MoSSe (P6₃mc) | HSE06 | calculated largest Eg near the Fermi energy 1.205 eV | calculated occupied-unoccupied gap 1.205 eV; vs lab value: MoSSe (Janus 1H monolayer, P3m1): optical gap 1.75 eV (monolayer, 77 K, photoluminescence)
AlTaO4 (C2/m), Cl substituting for O (site 1 of 4), 1 in 24 | PBEsol | calculated largest Eg near the Fermi energy 3.522 eV | calculated occupied-unoccupied gap 0.322 eV
CdHgZnTe₃ (P3m1), Ga substituting for Cd (GaCd), 1 in 4 | r2SCAN (remark: doubtful: the moment doesn't fit the electron count, so bands are partly filled on this k-mesh) | calculated largest Eg near the Fermi energy 0.229 eV | calculated occupied-unoccupied gap 0.000 eV
demicheleite-(Br) (BiSBr) | PBE+D3(BJ) | calculated largest Eg near the Fermi energy 1.931 eV | calculated occupied-unoccupied gap 1.931 eV; vs lab value: band gap 1.95 eV (experimental value quoted from Springer Materials)
TiSiO4 (Cmmm) | r2SCAN+rVV10 | calculated largest Eg near the Fermi energy 1.480 eV | calculated occupied-unoccupied gap 1.480 eV
Ge₂SiN₄ (Cc), neutral Ge-on-Si antisite defect (GeSi), 28-atom cell | revPBE+D3 | calculated largest Eg near the Fermi energy 2.703 eV | calculated occupied-unoccupied gap 2.703 eV
CdZnSSe (R3m) | HSEsol | calculated largest Eg near the Fermi energy 2.254 eV | calculated occupied-unoccupied gap 2.254 eV; vs lab value: Cd0.5Zn0.5S0.5Se0.5 (wurtzite, P63mc): band gap 2.45 eV (film, 300 K, optical transmission)
Ga₄Al₃Sb₇ (Cm), Te substituting for Sb (TeSb) (site 1 of 7), 1 in 21 | LDA | calculated largest Eg near the Fermi energy 0.323 eV | calculated occupied-unoccupied gap 0.000 eV
InGaAl₂N₄ (P3m1), Y substituting for In (YIn), 1 in 4 | HSE06@PBE | calculated largest Eg near the Fermi energy 2.559 eV | calculated occupied-unoccupied gap 2.559 eV
WMo₃Te₈ (P6̄m2), I substituting for Te (ITe) (site 4 of 4), 1 in 24 | LDA | calculated largest Eg near the Fermi energy 0.505 eV | calculated occupied-unoccupied gap 0.000 eV
LaGaO₃ (Imma) | r2SCAN0 | calculated largest Eg near the Fermi energy 6.442 eV | calculated occupied-unoccupied gap 6.442 eV; vs lab value: LaGaO3 (Pnma): band gap 4.4 eV
anticotunnite Cs₂Se, neutral Cs vacancy defect (VCs) (4-fold site), 24-atom cell | HSE06 | calculated largest Eg near the Fermi energy 2.529 eV | calculated occupied-unoccupied gap 0.244 eV | total magnetic moment per cell 1 μB | highest spin moment of any atom 0.116 μB
HfZr₂GeO₈ (Pm), Ga substituting for Zr (GaZr) (site 1 of 2), 1 in 4 | PBEsol0 | calculated largest Eg near the Fermi energy 4.807 eV | calculated occupied-unoccupied gap 1.284 eV | total magnetic moment per cell 1 μB | highest spin moment of any atom 0.594 μB
Sn₂SSe₃ (P3m1) | PBE+D3(BJ) | calculated largest Eg near the Fermi energy 0.597 eV | calculated occupied-unoccupied gap 0.597 eV
Si₉Ge₃N₁₆ (P1) | HSE06@PBE | calculated largest Eg near the Fermi energy 5.640 eV | calculated occupied-unoccupied gap 5.640 eV
InAl₅N₆ (P3m1), C substituting for N (CN) (site 4 of 6), 5.56% C | PW91 (remark: doubtful: the moment doesn't fit the electron count, so bands are partly filled on this k-mesh) | calculated largest Eg near the Fermi energy 0.998 eV | calculated occupied-unoccupied gap 0.000 eV